- trigonal TaMo2S5Te [P3m1]: rev-vdW-DF2 bulk modulus B 55 GPa
- tetragonal LaCo2Ga2 [P4/nmm]: PET-OMat-S (machine-learned potential) bulk modulus B 100 GPa
- tetragonal B2AsP [P-4m2]: DFT (PBEsol) bulk modulus B 155 GPa
- V2PdAuNi8 [P-4m2]: MACE-MPA-0 (machine-learned potential) bulk modulus B 212 GPa
- orthorhombic SnO [Pca21]: rev-vdW-DF2 bulk modulus B 16 GPa; vs measured: SnO (P4/nmm): bulk modulus = 35 GPa
- monoclinic VNO2F6 [C2/m]: SevenNet-l3i5+D3(BJ) (machine-learned potential) (remark: doubtful: it relaxed to a cell whose proportions differ from the given one's by over 8%) bulk modulus B 12 GPa
- tetragonal CrMnNi6 [P4/mmm]: PET-OMat-S (machine-learned potential) bulk modulus B 182 GPa
- orthorhombic CaVO3 [Pnma]: DFT (PBEsol) bulk modulus B 202 GPa
- tetragonal Na2InAlTe4 [I-4]: DFT (r2SCAN) bulk modulus B 23 GPa
- tetragonal CaSnS2 [P4/mmm]: DFT (PBEsol) bulk modulus B 62 GPa
- hexagonal Nb4Zn3 [P6/mmm]: DFT (PBEsol) bulk modulus B 172 GPa
- PbBi3Fe3TiO12 [R3]: MACE-MPA-0 (machine-learned potential) bulk modulus B 92 GPa
- Sr10N4SeS3 [P1]: hybrid DFT (HSE06) bulk modulus B 51 GPa
- rhombohedral Y6WS12 [R-3]: PET-OMAD-S (machine-learned potential) bulk modulus B 64 GPa
- ZrNbSi2As2 [P4mm]: DFT (PBEsol) bulk modulus B 149 GPa
- rhombohedral Hf4C3O [R-3m]: SevenNet-0 (machine-learned potential) bulk modulus B 226 GPa
- beta-cristobalite SiO2 [I-42d]: DFT (r2SCAN) bulk modulus B 25 GPa; vs measured: SiO2 (rutile type, P42/mnm): bulk modulus = 313 GPa (single crystal, single-crystal XRD compression)
- tetragonal Sr2ZnH6 [I4/mmm]: PET-MAD-S 1.6 (machine-learned potential) bulk modulus B 41 GPa
- tetragonal WTa5Ag2 [P-4m2]: MACE-MPA-0 (machine-learned potential) bulk modulus B 163 GPa
- triclinic Ta2Ga3 [P-1]: PET-MAD-S 1.6 (machine-learned potential) bulk modulus B 130 GPa
- hexagonal YAl2Ga6 [P6/mmm]: SevenNet-0 (machine-learned potential) bulk modulus B 61 GPa
- hexagonal ScAuSn [P-6m2]: PET-MAD-S 1.6 (machine-learned potential) bulk modulus B 86 GPa
- rhombohedral Mg3Be4STe6 [R3m]: MACE-MPA-0 (machine-learned potential) bulk modulus B 54 GPa
- rhombohedral In3ScO6 [R-3]: DFT (r2SCAN) bulk modulus B 168 GPa
- TiTa2Mo [Immm]: PET-OMat-S (machine-learned potential) bulk modulus B 171 GPa
- monoclinic PSeCl [P21/m]: DFT (LDA) bulk modulus B 31 GPa
- orthorhombic SrCo2Ga2 [Fddd]: PET-OMat-S (machine-learned potential) bulk modulus B 72 GPa
- trigonal Ba2CaS3 [P-3m1]: DFT (r2SCAN) bulk modulus B 49 GPa
- tetragonal CoPt5Si3 [I-4m2]: PET-OMat-S (machine-learned potential) bulk modulus B 207 GPa
- rhombohedral In7Bi3As2Sb2 [R3m]: PET-MAD-S 1.6 (machine-learned potential) bulk modulus B 42 GPa
- rhombohedral YNi4SnAl2 [R-3m], constrained to the YNi4GaAl2 lattice: DFT (r2SCAN) bulk modulus B 147 GPa
- A15 Zr3Sn: DFT (r2SCAN) bulk modulus B 106 GPa